Task: estimate the GGA-PBE result for Ga2AlPAs2 (space group I-4m2).
Answer: conduction-band effective mass 0.07 m0

Q: What does GGA-PBEsol give for wurtzite SiGe (space group P63mc) (+3.6% biaxial strain in the (0001) plane)?
A: The mean atomic volume is 22.5 Å³ per atom.

Task: estimate the PBE+D3 result for SrGaSnH (space group P3m1).
Answer: mean atomic volume 22.2 Å³ per atom
In experiments on it, the volume is 22.59 Å³/atom (diffraction).

Q: What does GGA-PBEsol give for α-thallium?
A: The mean atomic volume is 28.7 Å³ per atom.
Experiment gives it a volume of 28.04 Å³/atom (5 K, diffraction).